| Compound | Space group | System | measured | Functional | Result |
|---|---|---|---|---|---|
| HgZn2S2Se | P3m1 | - | - | Stillinger-Weber (force field) | modulus of rigidity (Hill average) 30.61 GPa; Hill-averaged Young's modulus 81.10 GPa; C$_{11}$ 116.5 GPa; C$_{12}$ 55.66 GPa; C$_{13}$ 54.41 GPa; C$_{33}$ 133.4 GPa |
| Pd$_5$AgSn$_3$ | P6$_3$/mcm | - | - | MACE-MPA-0 (machine-learned potential) | compression modulus 113 GPa |
| hexagonal GaTe | - | - | GaTe (P63/mmc): smallest direct gap = 1.45 eV (film, optical transmission) | DSH | computed largest spacing between adjacent energy levels near the Fermi level 1.172 eV; computed ε(lowest unoccupied) − ε(highest occupied) 1.172 eV |
| CaTl$_3$(111) slab | Pm-3m | 22.0-Å-thick slab | - | r2SCAN | work function φ 3.56 eV |
| CaIn$_3$Bi$_2$ | C2/c | - | - | PBEsol | formation energy per atom -0.25 eV atom⁻¹ |
| Zr2Ta2MoC5 | C2/m | - | - | PBEsol | mean density of states in a window of roughly ±0.4 eV centred on E$_F$ 0.294 states/eV per atom |
| La$_3$Ir$_3$Ga$_2$ | Cmcm | - | - | HSE06 | computed E$_{gap}$ 0.00 eV |
| BaPdAgZn(11-20) slab | R3m | 11.2-Å-thick slab | - | r2SCAN | work function φ 3.03 eV |